Simulation summary

crystal & symmetry & case & method & remark & result & experiment \\
\hline
TiMnCoGe & F-43m & at 600 K & r²SCAN & - & frequency below which phonons contribute 50% of κ$_{L}$ in 100 nm grains 163 cm^-1; frequency below which phonons contribute 90% of κ$_{L}$ in 100 nm grains 278 cm^-1 & - \\
tetragonal spinel Zn$_{2}$GeO$_{4}$ & - & - & r²SCAN & - & total (electronic + ionic) dielectric constant 11.0 & Zn2GeO4 (R-3): static permittivity = 7.02 (polycrystal, infrared dispersion analysis) \\
CaNiCoF6 & P42nm & - & HSE & - & optical permittivity ε$_{opt}$ 2.25; n 1.50; birefringence Δn 0.030; R (below E$_{g}$) 0.040; electronic polarizability volume 8.07 Å³ per formula unit & - \\
Ba$_{2}$GaMoO$_{6}$ & I4/mmm & - & r²SCAN+U & - & r.m.s. amplitude of thermal vibration of O along the c-axis at T = 298 K 0.079 Å; root mean square atomic displacement (O, ⊥ c, 298 K) 0.079 Å & - \\
ScGaO$_{3}$ & C2/c & - & r²SCAN & - & orientation-averaged linear expansion coefficient α(300 K) 4.4 ×10⁻⁶ K⁻¹; average linear CTE (300–1000 K) 5.8 ×10⁻⁶ K⁻¹; mean linear CTE at 300 K (full QHA) 4.4 ×10⁻⁶ K⁻¹; Grüneisen parameter γ at 300 K 0.81; thermal pressure coefficient at 300 K 2.1 MPa/K; ΔV$_{ZP}$/V$_{static}$ 0.67 % of volume & - \\
Ti2Ni-type Mg$_{2}$Pd & - & Pd 3d core level, reference: palladium, in space group 225 & r²SCAN & - & binding energy relative to the Fermi level 336.51 eV; XPS chemical shift 1.43 eV; initial-state contribution to the core-level shift 0.56 eV; screening contribution to ΔE$_{B}$ 0.86 eV & - \\
Ta$_{2}$W$_{2}$O$_{11}$ & R-3m & electrons & HSE06 with spin–orbit coupling & - & Seebeck coefficient at 300 K and a carrier concentration of 1e+18 cm⁻³ -460 uV/K; Seebeck coefficient at 300 K and a carrier concentration of 1e+19 cm⁻³ -267 uV/K; Seebeck coefficient at 300 K and a carrier concentration of 1e+20 cm⁻³ -105 uV/K; Seebeck coefficient at 300 K and a carrier concentration of 1e+21 cm⁻³ -40 uV/K & - \\
Ba4Si2Te5Se3 & P1 & electrons & r²SCAN with spin–orbit coupling & - & Seebeck coefficient at 900 K and a carrier concentration of 1e+18 cm⁻³ -665 uV/K; Seebeck coefficient at 900 K and a carrier concentration of 1e+19 cm⁻³ -466 uV/K; Seebeck coefficient at 900 K and a carrier concentration of 1e+20 cm⁻³ -271 uV/K; Seebeck coefficient at 900 K and a carrier concentration of 1e+21 cm⁻³ -94 uV/K & - \\
Al4As2O9 & Pbam & - & r²SCAN & - & Fröhlich polaron constant α of conduction electrons 2.13; binding energy of the electron polaron 189 meV; polaronic electron mass 1.2 mₑ; hole Fröhlich coupling constant 5.14; average LO phonon energy 86 meV & - \\
Na2ZnGe2Se6 & I4/mcm & - & r²SCAN+rVV10 and r²SCAN & - & peak center of the strongest Raman line 212 cm^-1; Raman peak area percent (strongest line) 48; Raman scattering efficiency S of the strongest mode 6500 ×10⁻⁹ per cm per sr; total Raman scattering efficiency S 14000 ×10⁻⁹ per cm per sr; average ion-clamped dielectric constant 5.78 & - \\
Na6MnCl8 & Fm-3m & - & r²SCAN+U & - & ΔH$_{f}$ -2.00 eV atom⁻¹ & - \\
Sr5Ge3 & I4/mcm & electrons & r²SCAN with spin–orbit coupling & The undoped crystal's own electrons and holes change the coefficient by 10 μV/K or more up to 10²⁰ per cm³ at 300 K, up to 10²¹ at 600 K and up to 10²¹ at 900 K, and the second set's often at heavier doping and lower temperature too. Those values, of which some even have their sign reversed, hang on the overlap, and on giving electrons and holes the same relaxation time. r2SCAN can close a real gap. HSE06 gives these bands no gap & peak τ-scaled power factor σS²/τ at 300 K 2.7 ×10¹⁰ W/(m K² s); peak τ-scaled power factor σS²/τ at 600 K 6.0 ×10¹⁰ W/(m K² s); peak τ-scaled power factor σS²/τ at 900 K 7.4 ×10¹⁰ W/(m K² s) & - \\